{"formula": "monoclinic In2GaB2N5", "sg": "Cm, No. 8", "xc": "r2SCAN meta-GGA", "remark": "doubtful", "directional harmonic mean hole mass ⟨1/m_h*⟩⁻¹ [mₑ]": 1.156}
{"formula": "monoclinic CoI3", "sg": "C2/m, No. 12", "xc": "rev-vdW-DF2", "V/N [Å^3/atom]": 30.4}
{"formula": "monoclinic V3NiCo4Si4", "sg": "Pm, No. 6", "xc": "r2SCAN meta-GGA", "remark": "doubtful", "heat of formation [eV per atom]": -0.48}
{"formula": "tetragonal AgSc4AlSe8", "sg": "P-42m, No. 111", "case": "[100] axis strained uniaxially by +2.4%", "xc": "OFR2", "conduction-band effective mass [mₑ]": 2.18}
{"formula": "orthorhombic MnFe2Si3", "sg": "Cmmm, No. 65", "case": "keeping the MnFe2Ge3 lattice", "xc": "HSE06 hybrid DFT", "remark": "doubtful", "Voigt–Reuss–Hill shear modulus [GPa]": 55.65, "Young's modulus E in the Hill approximation [GPa]": 125.7, "polycrystalline Poisson's ratio ν (Hill average)": 0.130, "polycrystalline longitudinal sound velocity [km/s]": 5.525, "aggregate shear-wave velocity V_S [km/s]": 3.604, "Debye temperature Θ_D from the average sound velocity [K]": 464.8}
{"formula": "MoRh3Al2", "sg": "P4/mmm", "xc": "HSE06 hybrid DFT", "V/N [Å^3/atom]": 13.4}
{"formula": "B1 RbH", "xc": "PBEsol+D3(BJ)", "Voigt–Reuss–Hill shear modulus [GPa]": 10.13, "Young's modulus E in the Hill approximation [GPa]": 24.58, "elastic modulus C11 [GPa]": 35.84, "elastic modulus C12 [GPa]": 3.53, "elastic modulus C44 [GPa]": 7.34}
{"formula": "Ti7AlN2", "sg": "Fm-3m", "xc": "BEEF-vdW", "calculated E_g [eV]": 0.00}
{"formula": "orthorhombic PdGe2", "sg": "Cmce, No. 64", "xc": "r2SCAN meta-GGA", "V/N [Å^3/atom]": 17.4}
{"formula": "monoclinic CdZn4Se3Te2", "sg": "Cm, No. 8", "case": "+0.8% equibiaxial strain in (001)", "xc": "DFT (PBEsol)", "strain energy E_s [meV per atom]": 0.795, "average in-plane stress (σ_xx + σ_yy)/2 (tensile > 0) [GPa]": 0.621}
{"formula": "trigonal SnBr2", "sg": "P-3m1, No. 164", "case": "keeping the GeBr2 lattice", "xc": "DD-RSH-CAM", "calculated E_g [eV]": 2.61, "observed": "unstrained SnBr2 (Pnma): band gap 3.4 eV (powder, 300 K, diffuse reflectance)"}
{"formula": "tetragonal YGe2", "sg": "I4_1/amd, No. 141", "case": "keeping the YSi2 lattice", "xc": "DFT-LDA", "density of electronic states g(E) within roughly 0.2 eV on either side of the Fermi level [states/eV per atom]": 0.346}
{"formula": "RuP", "sg": "Pnma", "case": "at 8 GPa", "xc": "PET-OMat-S (machine-learned potential)", "V/N [Å^3/atom]": 13.1}
{"formula": "BeZn2Se2Te", "sg": "P3m1", "case": "+1.5% biaxial strain in the (10-10) plane", "xc": "r2SCAN meta-GGA", "conduction-band effective mass [mₑ]": 0.15}
{"formula": "tetragonal Ba5Bi2OSe", "sg": "P4/mmm, No. 123", "xc": "MACE-MPA-0 (machine-learned potential)", "elastic modulus C44 [GPa]": 14.31, "polycrystalline Poisson's ratio ν (Hill average)": 0.256, "polycrystalline longitudinal sound velocity [km/s]": 3.054, "aggregate shear-wave velocity V_S [km/s]": 1.749, "Debye temperature Θ_D from the average sound velocity [K]": 170.4}
{"formula": "orthorhombic Ba2SnOS3", "sg": "Immm, No. 71", "xc": "AM05", "heat of formation [eV per atom]": -1.72}